{"compound": "tetragonal Bi2O2BrI", "space_group": "P4mm", "system": "free-standing 2D crystal, 1-layer", "experiment": "bulk Bi2O2BrI (alloy, P4/nmm): band gap 1.86 eV (optical absorption edge)", "method": "PBEsol+D3(BJ)", "calculated band gap [eV]": 1.4}
{"compound": "Cu2CrS4", "space_group": "I-42m", "system": "sheet, 1 layer", "method": "r2SCAN-L", "calculated band gap [eV]": 0.4}
{"compound": "monoclinic K2TeBr4I2", "space_group": "C2/m", "system": "neutral I antisite on the Te site, pure-element reservoirs, 36-atom supercell", "method": "PBEsol", "defect formation energy [eV]": 2.2}
{"compound": "monoclinic Ba2SiSe5", "space_group": "Cm", "system": "neutral Si vacancy defect, 32-atom supercell", "method": "optB88-vdW", "remark": "doubtful: the cell, or its vacuum, may be too small for this result", "calculated widest gap near the Fermi level [eV]": 0.697, "calculated gap between filled and empty levels [eV]": 0.697}
{"compound": "orthorhombic Na2PbI4", "space_group": "Cmmm", "system": "substitutional Sb on the Pb site, 1 of 4 replaced", "method": "rMS-RPBEl", "net spin moment of the cell [μB]": 1.001, "largest spin moment on one atom [μB]": 0.329}
{"compound": "ilmenite nickel titanate", "space_group": "R-3", "system": "substitutional La on the Ti site, 1 of 8 replaced", "method": "r2SCAN", "remark": "not the ground state", "substitution energy [eV]": 2.6}
{"compound": "orthorhombic Al2PAs", "space_group": "C222", "system": "substitutional Te on the As site (site 1 of 2), 1 of 12 replaced", "method": "LDA", "remark": "doubtful: it includes the strain energy of another functional's geometry", "substitution energy [eV]": 0.9}
{"compound": "tetragonal TiPd8", "space_group": "I4/mmm", "system": "(001) surface, film thickness 5.8 Å", "method": "MS-PBEl", "remark": "doubtful: it includes the strain energy of another functional's geometry", "surface energy [J/m²]": 1.8}
{"compound": "hexagonal BaMo3Se3", "space_group": "P63/m", "method": "r2SCAN+D3(BJ)-ATM", "remark": "doubtful: it includes the strain energy of another functional's geometry", "energy of formation [eV per atom]": -1.0}
{"compound": "VFeGa", "space_group": "I4mm", "system": "(110) surface, 10.0 Å film", "method": "r2SCAN", "surface energy [J/m²]": 1.9}
{"compound": "ScTe", "space_group": "P63/mmc", "method": "revTPSS", "density of states within about 0.4 eV of the Fermi level [states/eV per atom]": 0.619}
{"compound": "rhombohedral Ga5N2P2Sb", "space_group": "R3m", "system": "(11-20) surface, film thickness 3.6 Å", "method": "r2SCAN", "surface energy [J/m²]": 0.2}
{"compound": "anti-Ruddlesden-Popper Na4OI2", "system": "(100) surface, film thickness 9.3 Å", "method": "HISS", "electron affinity [eV]": 1.8}
{"compound": "ScNi2B2C", "space_group": "I4/mmm", "system": "(100) surface, 8.4 Å film", "method": "LDA", "work function [eV]": 4.5}
{"compound": "monoclinic HfVS2Se2", "space_group": "C2/m", "system": "free-standing 2D crystal, 2-layer", "method": "HISS", "calculated band gap [eV]": 0.0}
{"compound": "tetragonal Y2CoAl4Ge2", "space_group": "I4/mmm", "system": "(001) surface, film thickness 9.7 Å", "method": "LDA", "density of states within about 0.2 eV of the Fermi level [states/eV per atom]": 0.644}
{"compound": "trigonal SrBeAsH", "space_group": "P3m1", "system": "(11-20) surface, film thickness 4.0 Å", "method": "r2SCAN+D3(BJ)", "calculated band gap [eV]": 1.9}
{"compound": "La2Ni3Ga2", "space_group": "P21/m", "system": "Al substituting for Ga, 1 in 8", "method": "r2SCAN", "lattice constant a [Å]": 4.101, "lattice constant b [Å]": 7.055, "lattice constant c [Å]": 9.217, "mean distance from the doped site to its 5 nearest neighbours [Å]": 2.567, "change in volume per atom [%]": 0.053}
{"compound": "tetragonal Au4Ag4Sn", "space_group": "I4/mmm", "system": "neutral Au vacancy defect, 27-atom supercell", "method": "r2SCAN", "mean outward shift of the defect site's first shell of neighbours [Å]": -0.044, "largest shift of a host atom [Å]": 0.097}
{"compound": "trigonal GaAl2P3", "space_group": "P31m", "system": "(10-10) surface, film thickness 17.3 Å", "method": "PBEsol", "electron affinity [eV]": 4.0}
{"compound": "monoclinic Ca3Bi3As2PS3", "space_group": "Cm", "method": "PBEsol", "shear modulus (Hill average) [GPa]": 35.37, "Young's modulus (Hill average) [GPa]": 88.18, "Poisson's ratio (Hill average)": 0.246, "longitudinal speed of sound in a polycrystal [km/s]": 4.278, "transverse speed of sound in a polycrystal [km/s]": 2.482, "elastic Debye temperature [K]": 281.6}
{"compound": "monoclinic Sn4Hg2Se2STe3", "space_group": "Pm", "method": "HSE06", "energy of formation [eV per atom]": -0.3}
{"compound": "SnWMoS6", "system": "neutral S vacancy defect (next to 1 Sn and 2 W) in a sheet, 27-atom supercell", "method": "r2SCAN", "electron affinity [eV]": 5.0}
{"compound": "monoclinic MoReS3Te", "space_group": "Pm", "system": "substitutional P on the S site (site 1 of 3), doped with 16.7% phosphorus", "method": "rVV10", "density of states within about 0.4 eV of the Fermi level [states/eV per atom]": 0.494}
{"compound": "W3Cr", "space_group": "Fm-3m", "method": "r2SCAN", "lattice constant a [Å]": 6.201, "density [g/cm³]": 16.81, "mean distance to the nearest neighbour [Å]": 2.685, "shortest distance between two atoms [Å]": 2.685}
{"compound": "cubic Cs2BiF6", "space_group": "Fm-3m", "method": "PBEsol", "remark": "without LO-TO splitting", "top optical phonon [cm⁻¹]": 466}
{"compound": "tetragonal BaAl2Sn2", "space_group": "I4/mmm", "system": "neutral Sn antisite on the Al site, 25-atom supercell", "method": "LDA", "density of states within about 0.4 eV of the Fermi level [states/eV per atom]": 0.368}
{"compound": "monoclinic RbTlO", "space_group": "C2/m", "method": "HSE06", "volume [Å³ per atom]": 26}
{"compound": "tetragonal YbAu2", "space_group": "I4/mmm", "system": "(110) surface, film thickness 5.2 Å", "method": "SG4", "remark": "doubtful: it includes the strain energy of another functional's geometry", "surface energy [J/m²]": 0.7}
{"compound": "orthorhombic CaCu2GaGe", "space_group": "Imm2", "method": "TM", "density of states within about 0.2 eV of the Fermi level [states/eV per atom]": 0.391}
{"compound": "BaAu3Si", "space_group": "I4mm", "system": "Li substituting for Au (9-fold site), 1 in 15", "method": "r2SCAN", "lattice constant a [Å]": 4.655, "lattice constant c [Å]": 10.56, "mean distance from the doped site to its nearest neighbour [Å]": 2.771, "change in volume per atom [%]": 1.142}
{"compound": "Pt2Cu3", "space_group": "P42/m", "system": "Au substituting for Pt, 1 in 12", "method": "HSE06", "density of states within about 0.4 eV of the Fermi level [states/eV per atom]": 0.307}